Benchmark for RbYbSe2 (R-3m)

### Lattice constant a
| source | value | notes |
|---|---|---|
| PBEsol | 4.105 Å | calculated |
| expt. | 4.137 Å | single crystal, 200 K, single-crystal X-ray diffraction |

### Lattice constant c
| source | value | notes |
|---|---|---|
| PBEsol | 23.56 Å | calculated |
| HSE06 | 23.81 Å | calculated |
| expt. | 23.643 Å | single crystal, 200 K, single-crystal X-ray diffraction |